{"compound": "ScAlGaN3", "space_group": "P3m1", "method": "DFT-PBE", "E_form [eV atom⁻¹]": -1.2}
{"compound": "PdTe2", "system": "sheet", "method": "HSE06@PBE", "electron affinity [eV]": 3.8}
{"compound": "Sb2Te3", "system": "two-dimensional (2D) nanosheet, biaxial in-plane strain ε = +3%", "method": "PBEsol+D3(BJ)", "electron affinity [eV]": 4.8}
{"compound": "AuAgMg2", "space_group": "P4/mmm", "method": "optB88-vdW", "density of states at the Fermi level [states/eV per atom]": 0.272, "Fermi velocity averaged over the Fermi surface [10⁵ m/s]": 12.22}
{"compound": "Cs2PtC2", "space_group": "P-3m1", "method": "DFT-r2SCAN", "mean atomic volume [Å^3/atom]": 29, "experiment": "volume = 28.71 Å³/atom (diffraction)"}
{"compound": "beta-Zr2N2S", "system": "external pressure of 3 GPa", "method": "DFT-PBEsol", "lattice parameter along the a axis [Å]": 3.575, "unit-cell parameter c [Å]": 12.62, "ρ_calc [g/cc]": 5.763, "avg. NN distance r_NN [Å]": 2.243, "d_min(S–first shell) [Å]": 2.774, "distance from S to its farthest first-shell neighbor [Å]": 3.084, "experiment": "Zr2N2S (P63/mmc) at ambient pressure: a = 3.602, c = 12.817 Å (powder, diffraction)"}
{"compound": "PbHg5S6", "space_group": "Pm", "method": "PBE+D3(BJ)", "E_form [eV atom⁻¹]": -0.4}
{"compound": "ZB InAs", "system": "+1.5% strain applied along the [111] axis", "method": "r2SCAN+D4", "remark": "without LO-TO splitting", "highest-frequency Γ mode without LO–TO splitting [cm⁻¹]": 211, "experiment": "unstrained InAs (F-43m): highest zone-centre phonon = 216.3 cm⁻¹ (Raman line scan)"}
{"compound": "ScIn2AlN4", "space_group": "P3m1", "system": "in the ScIn2GaN4 lattice", "method": "PBEsol0", "calculated energy gap [eV]": 2.5}
{"compound": "TaNbO5", "space_group": "Pm", "system": "-1.2% isotropic strain within the (001) plane", "method": "PET-OMAD-S (machine-learned potential)", "remark": "without LO-TO splitting", "highest-frequency Γ mode without LO–TO splitting [cm⁻¹]": 813}
{"compound": "CaPbF4", "space_group": "R-3m", "method": "DFT-PBEsol", "lattice parameter along the a axis [Å]": 4.011, "unit-cell parameter c [Å]": 19.63, "ρ_calc [g/cc]": 5.888, "avg. NN distance r_NN [Å]": 2.387, "d_min(Ca–first shell) [Å]": 2.324, "distance from Ca to its farthest first-shell neighbor [Å]": 2.423}
{"compound": "Zr3TiSnAl3", "space_group": "Pm", "system": "in the Zr3TiGaAl3 lattice", "method": "DFT-PBEsol", "calculated energy gap [eV]": 0.0}
{"compound": "Pb2CaFeO4", "space_group": "Pmmm", "method": "DFT-PBE", "density of states within about 0.2 eV of the Fermi energy [states/eV per atom]": 0.246, "spin polarization around the Fermi energy [%]": -49.83, "maximum site-projected spin moment [μB]": 3.104}
{"compound": "diamond-structure Si", "system": "external pressure of 8 GPa", "method": "GW (G₀W₀@PBE)", "calculated energy gap [eV]": 1.0, "experiment": "Si (crystalline, Fd-3m) at ambient pressure: band gap = 1.1 eV"}
{"compound": "ScBa2NbO6", "space_group": "P4/mmm", "method": "DFT-PBEsol", "E_form [eV atom⁻¹]": -3.2}
{"compound": "InAgO", "space_group": "P4/mmm", "method": "SevenNet-l3i5 (machine-learned potential)", "remark": "without LO-TO splitting", "highest-frequency Γ mode without LO–TO splitting [cm⁻¹]": 218}
{"compound": "InGaTe3", "space_group": "Cm", "method": "DFT (LDA)", "mean atomic volume [Å^3/atom]": 30}
{"compound": "CsScSeTe", "space_group": "Pmm2", "method": "SevenNet-l3i5 (machine-learned potential)", "mean atomic volume [Å^3/atom]": 45}
{"compound": "CrN", "space_group": "I4/mmm", "system": "+2.4% (100) biaxial strain, out-of-plane dimension fixed", "method": "DFT-PBEsol", "magnetic moment [μ_B/atom]": 0.0}
{"compound": "AlNO4", "space_group": "P3221", "method": "DFT-PBEsol", "compression modulus [GPa]": 77}
{"compound": "CoAu2Cu", "space_group": "C2/m", "system": "-1% isotropic strain within the (100) plane", "method": "SevenNet-0 (machine-learned potential)", "mean atomic volume [Å^3/atom]": 15}
{"compound": "D03 Fe3Ga", "space_group": "Fm-3m", "method": "DFT-PBEsol", "softest optical mode frequency at q = 0 (negative if unstable) [cm⁻¹]": 212.4}
{"compound": "rock-salt PbTe", "system": "-1.2% strain applied along the [001] axis", "method": "DFT-PBE", "mean atomic volume [Å^3/atom]": 35, "experiment": "unstrained PbTe (Fm-3m): volume = 33.36 Å³/atom (120 K, diffraction)"}
{"compound": "ZrTi5", "space_group": "P-6m2", "system": "external pressure of 20 GPa", "method": "DFT-r2SCAN", "density of states within about 0.2 eV of the Fermi energy [states/eV per atom]": 0.763}